[r2SCAN+U+rVV10] monoclinic wolframite-type CuWO4 (P2/c): bulk elastic modulus = 161 GPa; vs expt.: CuWO4 (triclinic cuproscheelite, P-1): bulk modulus = 139 GPa (high-pressure powder x-ray diffraction)
[r2SCAN+rVV10] BiSnGeO5 (P1): formation enthalpy = -1.7 eV atom⁻¹
[DFT (r2SCAN)] BeMoN2 (R3m): modulus of rigidity = 187 GPa, modulus of elasticity = 462 GPa
[DFT (r2SCAN)] Ag2HfO5Ti (P-1): formation enthalpy = -2.4 eV atom⁻¹